1. SSe6Sn4Te (Pm): PBE+D3(BJ) density 5.880 g/cm³, mean distance to the nearest neighbour 2.720 Å, lattice constant a 6.674 Å, lattice constant b 3.838 Å, lattice constant c 12.42 Å, β of the conventional cell 100.4 °
2. rutile-type zirconia (P42/mnm): PBEsol density 5.356 g/cm³, mean distance to the nearest neighbour 2.098 Å, lattice constant a 4.854 Å, lattice constant c 3.243 Å, mean distance from the Zr site to its 6 nearest neighbours 2.099 Å; vs experimental value: ZrO2 (phase not stated): density = 5.7 g/cm³ (298 K)
3. CoNiSi (P3m1): PBEsol density 7.731 g/cm³, mean distance to the nearest neighbour 2.302 Å, lattice constant a 3.850 Å, lattice constant c 4.877 Å, mean distance from the Si site to its 11 nearest neighbours 2.437 Å
4. In4GaScN6 (Cm): r²SCAN density 6.209 g/cm³, mean distance to the nearest neighbour 2.060 Å, lattice constant a 6.025 Å, lattice constant b 10.45 Å, lattice constant c 5.592 Å, β of the conventional cell 90.13 °
5. BiHgO2 (P63/mmc): PBE density 9.050 g/cm³, mean distance to the nearest neighbour 2.322 Å, lattice constant a 3.665 Å, lattice constant c 13.93 Å, mean distance from the Hg site to its 2 nearest neighbours 2.286 Å
6. Al2GaInSb4 (P1), P1 order with 58% unlike pairs: PBE density 4.766 g/cm³, mean distance to the nearest neighbour 2.714 Å, lattice constant a 7.736 Å, lattice constant b 8.945 Å, lattice constant c 8.948 Å
7. C2NbTa3 (Cm): r²SCAN density 13.13 g/cm³, mean distance to the nearest neighbour 2.191 Å
8. LiFePO4 (I-4): PBE density 3.021 g/cm³, mean distance to the nearest neighbour 1.688 Å, lattice constant a 4.361 Å, lattice constant c 9.120 Å, shortest distance from Fe to another atom 1.998 Å; vs experimental value: LiFePO4 (olivine, Pnma): density = 3.6 g/cm³ (theoretical (X-ray) density)
9. O2Sm2Te (I4/mmm): PBEsol density 7.736 g/cm³, mean distance to the nearest neighbour 2.509 Å, lattice constant a 3.951 Å, lattice constant c 12.66 Å, mean distance from the Sm site to its 4 nearest neighbours 2.271 Å; vs experimental value: a = 3.996, c = 12.607 Å (powder X-ray diffraction)
10. HfSi (hafnium monosilicide) (Cmmm): PBEsol density 10.04 g/cm³, mean distance to the nearest neighbour 2.719 Å, lattice constant a 3.864 Å, lattice constant b 4.621 Å, lattice constant c 3.827 Å, mean distance from the Hf site to its 12 nearest neighbours 2.910 Å; vs experimental value: HfSi (FeB type, Pnma): density = 10.27 g/cm³
11. GeSi3Ta2 (Amm2): PBEsol density 9.710 g/cm³, mean distance to the nearest neighbour 2.686 Å, lattice constant a 4.646 Å, lattice constant b 4.646 Å, lattice constant c 8.220 Å, mean distance from the Ta site to its 10 nearest neighbours 2.706 Å
12. rock-salt zinc sulfide: PBEsol density 5.125 g/cm³, mean distance to the nearest neighbour 2.509 Å, lattice constant a 5.017 Å, mean distance from the Zn site to its 6 nearest neighbours 2.509 Å; vs experimental value: ZnS (β, hexagonal 6mm, P63mc): density = 4.1 g/cm³ (single crystal)
13. F6KNaV (F-43m), +1% biaxial strain in the (001) plane: PBEsol density 2.667 g/cm³, mean distance to the nearest neighbour 2.017 Å, shortest distance from Na to its first shell of neighbours 2.246 Å, longest distance from Na to its first shell of neighbours 2.296 Å, strain normal to the (001) plane -0.388 %
14. PtSiV6 (Pm-3), -1.5% biaxial strain in the (001) plane: PBE density 8.296 g/cm³, mean distance to the nearest neighbour 2.393 Å, shortest distance from Si to its first shell of neighbours 2.613 Å, longest distance from Si to its first shell of neighbours 2.662 Å, strain normal to the (001) plane 1.183 %
15. Ba2Si (Pnma): PBE density 4.281 g/cm³, mean distance to the nearest neighbour 3.348 Å, lattice constant a 8.520 Å, lattice constant b 5.419 Å, lattice constant c 10.17 Å, mean distance from the Si site to its 9 nearest neighbours 3.590 Å; vs experimental value: a = 8.43, b = 5.4, c = 9.88 Å (diffraction, on the paper's own axes)
16. Mo3S8W (Pm): r2SCAN+D3(BJ) density 5.541 g/cm³, mean distance to the nearest neighbour 2.406 Å, lattice constant a 5.700 Å, lattice constant b 3.216 Å, lattice constant c 11.96 Å, β of the conventional cell 95.41 °